{"formula": "BaNiO3", "sg": "P63mc", "xc": "HSE12", "computed largest gap near EF [eV]": 3.690, "computed HOMO-LUMO gap [eV]": 3.690}
{"formula": "KLaS2", "sg": "R-3m", "case": "Y substituting for La, 1 in 7", "xc": "r²SCAN", "computed largest gap near EF [eV]": 2.974, "computed HOMO-LUMO gap [eV]": 2.974, "expt.": "KLaS2 (R-3m): optical gap = 3.82 eV (at room temperature, from the photoluminescence excitation spectrum, on a lightly Eu-doped single crystal)"}
{"formula": "Rb2ZnGe", "sg": "Cmcm", "case": "neutral point defect Zn_{Ge}, calculated in a cell of 32 atoms", "xc": "revM11", "remark": "doubtful", "computed largest gap near EF [eV]": 4.366, "computed HOMO-LUMO gap [eV]": 4.366}
{"formula": "Ba2CaUO6", "sg": "P21/c", "case": "neutral Ba-on-U antisite, 40-atom cell", "xc": "GGA-PBEsol", "computed largest gap near EF [eV]": 1.451, "computed HOMO-LUMO gap [eV]": 0.000}
{"formula": "Hg3Zn5S4Se4", "sg": "Pm", "xc": "HSE", "computed largest gap near EF [eV]": 1.445, "computed HOMO-LUMO gap [eV]": 1.445}
{"formula": "NaBiF6", "sg": "R-3", "xc": "GGA-PBEsol", "remark": "doubtful: it relaxed to a cell whose proportions differ from the given one's by over 8%", "computed largest gap near EF [eV]": 5.099, "computed HOMO-LUMO gap [eV]": 3.199}
{"formula": "MgCu2SiS4", "sg": "Pmn21", "case": "Na substituting for Mg, 1 in 4", "xc": "GGA-PBEsol", "computed largest gap near EF [eV]": 1.871, "computed HOMO-LUMO gap [eV]": 0.000, "expt.": "undoped MgCu2SiS4 (Pmn21): band gap = 3.2 eV (powder, UV/Vis/NIR diffuse reflectance)"}
{"formula": "Cs2MgCdBi2", "sg": "P-4m2", "case": "neutral Cs vacancy, 24-atom cell", "xc": "HSE", "computed largest gap near EF [eV]": 0.426, "computed HOMO-LUMO gap [eV]": 0.000}
{"formula": "MgAg2SnTe4", "sg": "I-4", "case": "Pb substituting for Ag (site 2 of 2), 1 in 8", "xc": "HSE", "computed largest gap near EF [eV]": 0.554, "computed HOMO-LUMO gap [eV]": 0.000}
{"formula": "ZrSn3S8", "sg": "P3m1", "case": "point defect In_{Sn} (site 1 of 3), on 1 of 9 sublattice sites", "xc": "TASK", "computed largest gap near EF [eV]": 1.516, "computed HOMO-LUMO gap [eV]": 0.000}
{"formula": "stibnite Sb2S3", "case": "point defect C_{S} (2-fold site), on 1 of 24 sublattice sites", "xc": "HSE", "remark": "doubtful: the moment doesn't fit the electron count, so bands are partly filled on this k-mesh", "computed largest gap near EF [eV]": 0.429, "computed HOMO-LUMO gap [eV]": 0.000, "total magnetization of the cell [μB]": 1.5, "maximum site-projected spin moment [μB]": 0.570, "expt.": "undoped Sb2S3 (orthorhombic, Pnma): band gap = 1.72 eV (298 K, direct)"}
{"formula": "RbK2SbBr6", "sg": "R3", "case": "point defect Te_{Br} (site 2 of 2), on 1 of 18 sublattice sites", "xc": "HSE", "computed largest gap near EF [eV]": 1.637, "computed HOMO-LUMO gap [eV]": 1.478, "total magnetization of the cell [μB]": 1, "maximum site-projected spin moment [μB]": 0.531}
{"formula": "Ca3Al2P4", "sg": "C2/c", "xc": "HSE", "computed largest gap near EF [eV]": 1.921, "computed HOMO-LUMO gap [eV]": 1.921}
{"formula": "Zn4S3Se", "sg": "R3m", "case": "point defect Hg_{Zn} (site 3 of 4), on 1 of 16 sublattice sites", "xc": "HSEsol", "computed largest gap near EF [eV]": 2.412, "computed HOMO-LUMO gap [eV]": 2.412}
{"formula": "GeBi2Te4", "sg": "R-3m", "case": "Au substituting for Ge, 1 in 4", "xc": "HSE", "computed largest gap near EF [eV]": 0.878, "computed HOMO-LUMO gap [eV]": 0.000, "expt.": "undoped GeBi2Te4 (R-3m): optical gap = 0.23 eV (298 K)"}
{"formula": "Cu2SiO3", "sg": "Cmc21", "case": "point defect Ga_{Si}, on 1 of 6 sublattice sites", "xc": "r²SCAN", "computed largest gap near EF [eV]": 1.444, "computed HOMO-LUMO gap [eV]": 0.000}
{"formula": "1T-SnSe2", "case": "point defect P_{Sn}, on 1 of 9 sublattice sites", "xc": "HSE06+D3(BJ)", "remark": "doubtful: a missing or small moment may come from starting with too little spin, or none", "computed largest gap near EF [eV]": 0.410, "computed HOMO-LUMO gap [eV]": 0.000, "total magnetization of the cell [μB]": 0.000, "maximum site-projected spin moment [μB]": 0.000, "expt.": "undoped SnSe2 (P-3m1): optical gap = 1.21 eV (300 K, piezoreflectance)"}
{"formula": "Si5C3", "sg": "I-42m", "xc": "B1WC", "computed largest gap near EF [eV]": 1.061, "computed HOMO-LUMO gap [eV]": 1.061}
{"formula": "AgAuCl4", "case": "neutral point defect V_{Cl} (1-fold site) in a sheet, calculated in a cell of 36 atoms", "xc": "HISS", "computed largest gap near EF [eV]": 2.532, "computed HOMO-LUMO gap [eV]": 2.532, "total magnetization of the cell [μB]": 1, "maximum site-projected spin moment [μB]": 0.436}
{"formula": "In2Ga3Sb5", "sg": "I-4m2", "case": "neutral point defect V_{Ga} (site 2 of 2), calculated in a cell of 30 atoms", "xc": "HSE", "computed largest gap near EF [eV]": 0.344, "computed HOMO-LUMO gap [eV]": 0.000, "expt.": "undoped Ga0.6In0.4Sb (alloy, F-43m): band gap = 0.4 eV (polycrystal, 300 K, electrical and optical)"}
{"formula": "Ga3Al3P5Sb", "sg": "Cm", "xc": "HSE", "computed largest gap near EF [eV]": 1.353, "computed HOMO-LUMO gap [eV]": 1.353}
{"formula": "MgPbSSe", "sg": "P2/m", "case": "point defect Sb_{Se}, on 1 of 8 sublattice sites", "xc": "HSE", "computed largest gap near EF [eV]": 0.984, "computed HOMO-LUMO gap [eV]": 0.000}
{"formula": "SrCaPb2Te4", "sg": "P2/m", "case": "neutral point defect Pb_{i}, calculated in a cell of 32 atoms", "xc": "HISS+SOC", "computed largest gap near EF [eV]": 0.708, "computed HOMO-LUMO gap [eV]": 0.708}
{"formula": "Mg7PTe8", "sg": "Fmm2", "case": "near pair", "xc": "TPSS", "computed largest gap near EF [eV]": 0.853, "computed HOMO-LUMO gap [eV]": 0.853}